We ran HSE06@PBE on SiGe3O8 (space group C2) and found that its computed E_gap is 5.50 eV.

We ran PET-OMat-S (machine-learned potential) on TaWMo2N4 (space group P3m1) (-1.5% uniaxial strain along [0001]) and found that its V/N is 10.3 Å³ per atom.

When marcasite FeS2 (space group Pnnm) is calculated with GGA-PBE (remark: doubtful), the hole effective mass mh* harmonically averaged over directions is 0.955 m_e.

When Fe2Co3PdNi2 (space group Pmm2) (sheared by +3.6% between the [001] and [010] axes) is calculated with MACE-MPA-0 (machine-learned potential), the energy relative to the unstrained structure is 5.586 meV/atom and the shearing stress is 4.173 GPa.

When CuPt-ordered In2PAs (space group R3m) (under biaxial strain of -2% in the (0001) plane) is calculated with GFN1-xTB (tight binding), the lowest optical phonon frequency at Γ (imaginary shown as negative) is 24.96 cm⁻¹.

When SnSi9 (space group R3m) is calculated with PET-OMAD-S (machine-learned potential), the bulk modulus B0 is 80 GPa.

When MgAu2SnSe4 (space group C2/m) is calculated with MS2, the computed E_gap is 0.00 eV.

We ran DFT-LDA on wurtzite CdTe and found that its computed smallest valence-to-conduction band gap at the same k-point is 0.488 eV. Experimentally, CdTe (P63mc) has a band gap of 1.47 eV (film, UV-Vis absorption).

We ran GGA-PBEsol on In2Ga2SeTe3 (space group Fmm2) and found that its computed E_gap is 0.00 eV.

We ran GGA-PBE on NaFe3Si2 (space group Imma) and found that its V/N is 14.1 Å³ per atom.

We ran GGA-PBE on AlInSb2 (space group F-43m) (remark: doubtful: it includes the strain energy of another functional's geometry) and found that its heat of formation is -0.10 eV per atom.

We ran GGA-PBEsol on HfZrO4 (space group P-4m2) (sheared by +1.5% between the [001] and [110] axes) and found that its average nearest-neighbor distance ⟨dNN⟩ is 2.065 Å, its minimum distance from Zr to its nearest neighbors is 2.072 Å and its distance from zirconium to the furthest atom in its first coordination sphere is 2.073 Å.

When TaIrNi (space group Pnma) is calculated with GGA-PBEsol (remark: without LO-TO splitting), the top zone-centre optical mode is 322 cm⁻¹.

We ran TPSS on NiSi (space group Pmmn) (-1.5% uniaxial strain along [100]) and found that its V/N is 11.2 Å³ per atom. In experiments on unstrained NiSi (Pnma), the volume is 12.15 Å³/atom (diffraction).

When a nanosheet of Bi2OSe2 is calculated with HSE06@PBE, the computed E_gap is 1.50 eV.

We ran GGA-PBEsol on a sheet of In6TeS5 (-1.5% uniaxial strain along a shortest lattice vector) (remark: doubtful) and found that its ionization potential is 6.34 eV.

We ran r2SCAN meta-GGA on BaSrHfZrO6 (space group P2/m) (at a pressure of 4 GPa) and found that its unit-cell parameter a is 5.807 Å, its cell length b is 4.152 Å, its c lattice constant is 5.810 Å, its theoretical density is 7.002 g/cm^3, its average nearest-neighbor distance ⟨dNN⟩ is 2.200 Å and its minimum distance from O to its nearest neighbors is 2.057 Å.

We ran SCAN on Pb3Zr2SnO9 (space group P4/mmm) (at a pressure of 3 GPa) and found that its computed smallest valence-to-conduction band gap at the same k-point is 2.821 eV.

When KZnP (space group P63/mmc) ((0001) plane strained biaxially by +2%, remaining dimensions unchanged) is calculated with r2SCAN meta-GGA, the energy relative to the unstrained structure is 8.048 meV/atom and the avg. in-plane stress (+ = tension) is 2.919 GPa.

We ran GGA-PBEsol on GaAl2P3 (space group I-4m2) (under biaxial strain of +1% in the (100) plane) and found that its static dielectric constant is 11.4.

When CaBrCl (space group P2/m) is calculated with PBE+D3(BJ) (remark: doubtful), the hole effective mass mh* harmonically averaged over directions is 1.450 m_e.

When Si2GeN4 (space group P21/m) is calculated with GGA-PBE, the V/N is 11.4 Å³ per atom.

We ran GGA-PBE on Pb2HfSnO6 (space group P4/mmm) and found that its effective mass of electrons is 0.28 m_e.

When Ti2HfCN2 (space group Immm) (at a pressure of 4 GPa) is calculated with GGA-PBE, the N(E) within ~0.2 eV of EF is 0.330 states/eV per atom.